Computed values

We ran r²SCAN on sanmartinite (WZnO4) and found that its lattice constant a is 4.680 Å, its lattice constant b is 5.731 Å, its lattice constant c is 4.936 Å, its density is 7.859 g/cm³, its mean distance to the nearest neighbour is 1.878 Å and its β of the conventional cell is 90.59 °. Measurements on it find a = 4.698, b = 5.722, c = 4.928 Å (powder XRD, on the paper's own axes) and a density of 7.87 g/cm³.

We ran PBEsol on tetragonal GaBP2 [P-4m2] and found that its lattice constant a is 3.472 Å, its lattice constant c is 5.132 Å, its density is 3.824 g/cm³ and its mean distance to the nearest neighbour is 2.103 Å.

We ran PBEsol on MgAgSb [F-43m] (at 3 GPa) and found that its lattice constant a is 6.385 Å, its density is 6.481 g/cm³, its mean distance to the nearest neighbour is 2.765 Å, its shortest distance from Mg to its first shell of neighbours is 2.765 Å, its longest distance from Mg to its first shell of neighbours is 2.765 Å and its change in volume is -3.963 %.

When tetragonal ZnNaAs [P4/nmm] (biaxially strained by -0.75% in the (001) plane) is calculated with PBEsol, the lattice constant a is 4.092 Å, the lattice constant c is 7.075 Å, the density is 4.577 g/cm³, the mean distance to the nearest neighbour is 2.723 Å, the shortest distance from As to its first shell of neighbours is 2.563 Å and the longest distance from As to its first shell of neighbours is 2.563 Å. As measured, unstrained ZnNaAs (P4/nmm) has a = 4.176 Å.

When wurtzite ZnS [P63mc] is calculated with PBEsol, the lattice constant a is 3.779 Å, the lattice constant c is 6.202 Å, the density is 4.220 g/cm³, the mean distance to the nearest neighbour is 2.317 Å, the shortest distance from S to its first shell of neighbours is 2.317 Å and the longest distance from S to its first shell of neighbours is 2.321 Å. As measured, it has a = 3.811, c = 6.234 Å (wurtzite, artificial material, X-ray diffraction) and a density of 4.09 g/cm³ (wurtzite 2H, X-ray density).

When diamond cubic Si [Fd-3m] (at 6 GPa) is calculated with PBEsol, the lattice constant a is 5.333 Å, the density is 2.459 g/cm³, the mean distance to the nearest neighbour is 2.309 Å, the shortest distance from Si to its first shell of neighbours is 2.309 Å, the longest distance from Si to its first shell of neighbours is 2.309 Å and the change in volume is -5.514 %. Experiment gives Si (Fd-3m) at ambient pressure a density of 2.3 g/cm³ (bulk). Experiment gives Si (face-centred cubic, Fd-3m) at ambient pressure a = 5.431 Å.

When Ti2AlN [P63/mmc] is calculated with PBEsol, the lattice constant a is 2.965 Å, the lattice constant c is 13.53 Å, the density is 4.409 g/cm³ and the mean distance to the nearest neighbour is 2.250 Å. Experiment gives it a = 2.989, c = 13.614 Å (211 MAX phase) and a density of 4.31 g/cm³ (ceramic).

We ran PBEsol on AlB2-type YB2 [P6/mmm] (at 12 GPa) and found that its lattice constant a is 3.206 Å, its lattice constant c is 3.747 Å, its density is 5.502 g/cm³, its mean distance to the nearest neighbour is 2.112 Å, its shortest distance from B to its first shell of neighbours is 1.851 Å and its longest distance from B to its first shell of neighbours is 1.851 Å. In the lab, YB2 (AlB2 type, P6/mmm) at ambient pressure shows a density of 5.07 g/cm³ (X-ray density). In the lab, YB2 (P6/mmm) at ambient pressure shows a = 3.304, c = 3.843 Å (polycrystal, X-ray diffraction).

We ran PBEsol on tetragonal CuIr [P4/mmm] and found that its lattice constant a is 2.657 Å, its lattice constant c is 3.647 Å, its density is 16.50 g/cm³ and its mean distance to the nearest neighbour is 2.618 Å.

We ran PBEsol on rhombohedral Ca2N [R-3m] (at 1 GPa) and found that its lattice constant a is 3.535 Å, its lattice constant c is 18.75 Å, its density is 2.312 g/cm³, its mean distance to the nearest neighbour is 2.390 Å, its shortest distance from Ca to its first shell of neighbours is 2.390 Å and its longest distance from Ca to its first shell of neighbours is 2.390 Å. When Ca2N (R-3m) at ambient pressure is measured, a = 3.627, c = 18.972 Å (298 K, diffraction).

We ran PBEsol on AlTi2C MAX phase (biaxially strained by +1% in the (0001) plane) and found that its lattice constant a is 3.068 Å, its lattice constant c is 13.57 Å, its density is 4.045 g/cm³, its mean distance to the nearest neighbour is 2.294 Å, its shortest distance from Ti to its first shell of neighbours is 2.100 Å and its longest distance from Ti to its first shell of neighbours is 2.100 Å. Experiment gives unstrained AlTi2C (211 MAX phase, P63/mmc) a density of 4.1 g/cm³. Experiment gives unstrained AlTi2C (Cr2AlC type, P63/mmc) a = 3.04 Å.

We ran r²SCAN on rhombohedral KO3Br [R3m] (at 4.5 GPa) and found that its lattice constant a is 5.788 Å, its lattice constant c is 7.627 Å, its density is 3.759 g/cm³, its mean distance to the nearest neighbour is 1.904 Å, its shortest distance from K to its first shell of neighbours is 2.836 Å and its longest distance from K to its first shell of neighbours is 2.923 Å. As measured, KO3Br (R3m) at ambient pressure has a = 6.011, c = 8.152 Å and a density of 3.27 g/cm³.

We ran PBEsol on tetragonal NbSiC2 [P-4m2] and found that its lattice constant a is 3.192 Å, its lattice constant c is 4.799 Å, its density is 4.924 g/cm³ and its mean distance to the nearest neighbour is 1.960 Å.

We ran PBEsol on rhombohedral ZnGeN2 [R-3m] and found that its lattice constant a is 2.957 Å, its lattice constant c is 15.07 Å, its density is 7.249 g/cm³, its mean distance to the nearest neighbour is 2.078 Å, its shortest distance from Zn to its first shell of neighbours is 2.213 Å and its longest distance from Zn to its first shell of neighbours is 2.213 Å.

When tetragonal TaZrC2 [P4/mmm] is calculated with PBEsol, the lattice constant a is 3.216 Å, the lattice constant c is 4.534 Å, the density is 10.49 g/cm³ and the mean distance to the nearest neighbour is 2.267 Å.

We ran PBEsol on trigonal AlGaN2 [P3m1] (biaxially strained by +3% in the (0001) plane) and found that its lattice constant a is 3.240 Å, its lattice constant c is 5.016 Å, its density is 4.541 g/cm³, its mean distance to the nearest neighbour is 1.931 Å, its shortest distance from Ga to its first shell of neighbours is 1.968 Å and its longest distance from Ga to its first shell of neighbours is 1.968 Å.

We ran PBEsol on cubic TiHf3N4 [Pm-3m] and found that its lattice constant a is 4.444 Å, its density is 12.10 g/cm³ and its mean distance to the nearest neighbour is 2.222 Å.

We ran PBEsol on zinc-blende GaP [F-43m] and found that its lattice constant a is 5.436 Å, its density is 4.164 g/cm³, its mean distance to the nearest neighbour is 2.354 Å and its mean distance from Ga to its 4 nearest neighbours is 2.354 Å. As measured, it has a = 5.45 Å (zincblende, table headed low temperature) and a density of 4.138 g/cm³ (zinc blende).

We ran PBEsol on B32 GaLi (remark: doubtful) and found that its lattice constant a is 6.152 Å, its mean distance to the nearest neighbour is 2.664 Å, its shortest distance from Ga to its first shell of neighbours is 2.664 Å and its longest distance from Ga to its first shell of neighbours is 2.664 Å. When it is measured, a = 6.195 Å.

When tetragonal Ga2MgGeN4 [I-4] is calculated with PBEsol, the lattice constant a is 4.502 Å, the lattice constant c is 9.095 Å, the density is 5.267 g/cm³ and the mean distance to the nearest neighbour is 1.919 Å.

When rock-salt SnTe [Fm-3m] is calculated with PBEsol, the lattice constant a is 6.266 Å, the density is 6.649 g/cm³, the mean distance to the nearest neighbour is 3.133 Å and the mean distance from Sn to its 6 nearest neighbours is 3.133 Å. In experiments on it, a = 6.3 Å (rock salt) and the density is 6.478 g/cm³.

When rock-salt PbS (at 4 GPa) is calculated with PBEsol, the lattice constant a is 5.778 Å, the density is 8.239 g/cm³, the mean distance to the nearest neighbour is 2.889 Å, the shortest distance from S to its first shell of neighbours is 2.889 Å, the longest distance from S to its first shell of neighbours is 2.889 Å and the change in volume is -5.980 %. In the lab, PbS (galena, Fm-3m) at ambient pressure shows a = 5.936 Å. In the lab, PbS (rock salt, Fm-3m) at ambient pressure shows a density of 7.6 g/cm³ (300 K).

When trigonal Al2BP3 [P3m1] is calculated with PBEsol, the lattice constant a is 3.635 Å, the lattice constant c is 9.134 Å, the density is 2.506 g/cm³, the mean distance to the nearest neighbour is 2.167 Å, the shortest distance from B to its first shell of neighbours is 1.966 Å and the longest distance from B to its first shell of neighbours is 2.182 Å.

When zinc-blende CdSe [F-43m] (at 1.5 GPa) is calculated with PBEsol, the lattice constant a is 6.036 Å, the density is 5.780 g/cm³, the mean distance to the nearest neighbour is 2.614 Å, the shortest distance from Se to its first shell of neighbours is 2.614 Å, the longest distance from Se to its first shell of neighbours is 2.614 Å and the change in volume is -2.635 %. When CdSe (sphalerite, F-43m) at ambient pressure is measured, a = 6.05 Å (298 K). When CdSe (zincblende, F-43m) at ambient pressure is measured, the density is 5.74 g/cm³ (300 K).